Within r2SCAN, a (114) slab of Sc-Ag-Zn compound Sc₃Ag₂Zn₂ [Immm, no. 71] is found to have a work function φ of 3.5 eV.
Within the study of a defect (r²SCAN, against HSE06's band edges), interstitial Ar in HfB2O5 [P21/c] is found to have an E_f(defect) at E_F = (E_V + E_C)/2 for the most favorable chemical potentials of 6.77 eV and an interstitial formation energy at mid-gap (elemental reference) of 6.77 eV.
Within r2SCAN, titanium platinum carbide (Ti₃PtC₂) [P6₃/mmc, no. 194] (rich: C) is found to have a γ (most stable face and termination, C-rich limit) of 1.58 J/m2 and an electron work function for the energetically most favorable surface orientation and termination in the carbon-rich limit of 4.26 eV.
Within a learned potential, on slabs that it relaxed and DFT didn't, K₂Mo₆Se₃S₃ [P-6, no. 174] is found to have a mean surface energy γ of the equilibrium morphology (slabs relaxed by ML force field, not by DFT) of 0.39 J/m2, an area fraction of the dominant facet family in the Wulff shape (MLIP-relaxed slabs, no DFT relaxation) of 84 %, a flatness of the equilibrium crystal shape from slabs relaxed with a machine-learning potential rather than DFT of 1, an elongation of the Wulff construction from slabs optimized with a machine learning interatomic potential but not with DFT of 4.26 and a Wulff shape sphericity (MLIP-relaxed slabs, no DFT relaxation) of 0.74.
Li₄Zn₂GaNbS₈ [P-42m, no. 111] was studied in r2SCAN, where its mass density equals 2.91 g cm⁻³, its formation energy ΔE_cp relative to the most competing phases equals 97 meV per atom and its crystal binding energy relative to isolated atoms equals 3.76 eV per atom.
Within HSE06, barium hafnium tin oxide (Ba₃HfSn₂O₉) [P4/mmm, no. 123] is found to have a calculated E_g (direct) of 3.46 eV and a calculated SOC-corrected band gap of 3.17 eV.
Within r²SCAN+rVV10, LiSmS2 [C2/m] is found to have a ΔE_f of -2.1 eV per atom.
Within r²SCAN+rVV10, MgZnSi₂P₄ [I-4, no. 82] is found to have a ΔE_f of -0.4 eV per atom.
Within r2SCAN, the Pd-Sn compound PdSn₂ [Cmce, no. 64] is found to have a volume of 22 Å³/atom. In experiments on PdSn2 (I41/acd), the volume is 21.37 Å³/atom (diffraction).
Within r²SCAN+rVV10, a neutral vacancy on the aluminum sublattice in gallium aluminum antimonide (GaAlSb₂) [P-4m2, no. 115] (Al-rich) is found to have a ΔE_f of 2.8 eV.
CsGdF4 [Cmcm] was studied in HSE06, where its calculated band gap E_g equals 8.1 eV.
lithium thorium telluride (Li₈ThTe₆) [R-3, no. 148] was studied in r²SCAN+rVV10, where its magnetic moment per atom equals 0.0 Bohr magnetons per atom.
Within r²SCAN+U+rVV10, molybdenum oxide (MoO₃) [P6₃/m, no. 176] is found to have a magnetic moment per atom of 0.0 Bohr magnetons per atom.
Within r²SCAN+U, magnesium nickel rhodium oxide (Mg₁₇Ni₁₈RhO₃₆) [P-1, no. 2] is found to have a calculated band gap E_g of 1.2 eV.
Within r2SCAN, Ca2Au2O7 [Imma] is found to have a ΔE_f of -1.2 eV per atom.
Within r2SCAN, oxygen at an interstitial site in Hf₅Si₃B [P6₃/mcm, no. 193] is found to have a binding energy of a single interstitial O atom of 2.65 eV, a relaxation volume of one O interstitial of 7.7 Å3 and a change in total magnetization of the cell upon insertion of one O atom of 0.00 μB.
Within r2SCAN, the Sc-Hf-Fe compound ScHfFe₄ [P6₃mc, no. 186] is found to have an elastic shear modulus of 81 GPa and a Young's modulus of 204 GPa.
sodium titanium oxide (NaTi₂O₄) [Fd-3m, no. 227] was studied in r2SCAN, where its elastic shear modulus equals 55 GPa and its Young's modulus equals 146 GPa.
Within r2SCAN, magnesium scandium nitride (Mg₃ScN₃) [P6₃/mmc, no. 194] is found to have a ΔE_f of -1.2 eV per atom.
Within HSE06, sodium silver telluride (Na₇AgTe₄) [P4₂/nmc, no. 137] is found to have a calculated band gap E_g of 2.5 eV.
KScZr₂O₂N₂ [R3m, no. 160] was studied in r2SCAN, where its bulk elastic modulus equals 158 GPa.
the Ta-Nb-Re compound TaNbRe₂ [Fm-3m, no. 225] was studied in PBEsol, where its ΔE_f equals -0.3 eV per atom.
OsIr [P4/mmm] was studied in r2SCAN, where its elastic shear modulus equals 262 GPa and its Young's modulus equals 645 GPa.
Within DD-r²SCANH with spin-orbit coupling, delafossite CuInO2 [R-3m] is found to have a smallest vertical gap relative to the band gap E_g, both from DD-r2SCANH of 0.93 eV.
NaMg2Ti2Nb6N11 [R-3m] was studied in r2SCAN, where its elastic shear modulus equals 152 GPa and its Young's modulus equals 376 GPa.
Hydrogen at an interstitial site in cadmium beryllium telluride (CdBeTe₂) [I-42d, no. 122] was studied in r²SCAN+rVV10, against HSE06's band edges, where its donor ionisation energy (E_C − E_D) equals 1.79 eV, its E_A − E_V equals 0.94 eV, its ionization energy of the deepest defect level, measured from the nearer band edge equals 0.94 eV and its E_f(H_i⁺, E_F = E_VBM) equals 1.18 eV.
Within r²SCAN with the RPA's correction, a neutral vacancy on the niobium sublattice in β-Nb₂N is found to have a RPA-corrected vacancy formation energy of the least electronegative element of 3.38 eV.
KBa₃Hf₂NbO₁₀ [Amm2, no. 38] was studied in r2SCAN, where its bulk elastic modulus equals 115 GPa.
Within HSE06, AuAlTe2 [Ibam] is found to have a calculated E_g (direct) of 1.43 eV.
A (10-1) slab of calcium titanium oxide (Ca₂Ti₅O₉) [P-1, no. 2] (on: cation) was studied in r²SCAN+U, where its E_ads(CO) on a metal or metalloid ion equals -1.44 eV, its E_ads(H₂O) on a metal or metalloid ion equals -0.81 eV and its E_ads(CO) − E_ads(H₂O) on a metal or metalloid ion equals -0.64 eV.
hafnium tantalum lead carbide (Hf₄Ta₃Pb₂C₆) [P-3m1, no. 164] was studied in r2SCAN, where its mass density equals 12.99 g cm⁻³, its formation energy ΔE_cp relative to the most competing phases equals 69 meV per atom, its crystal binding energy relative to isolated atoms equals 7.47 eV per atom and its electronic density of states at the Fermi level N(E_F) equals 0.41 per eV per atom.
lutetium aluminum oxide (Lu₃Al₅O₁₂) [Ia-3d, no. 230] was studied in HSE06, where its calculated E_g (direct) equals 6.65 eV, its mass density equals 6.70 g cm⁻³ and its formation energy ΔE_cp relative to the most competing phases equals -27 meV per atom. Measurements on Lu3Al5O12 (Ia-3d) find an optical gap of 7.28 eV (8 K, host exciton peak) and a density of 6.739 g/cm³ (theoretical density).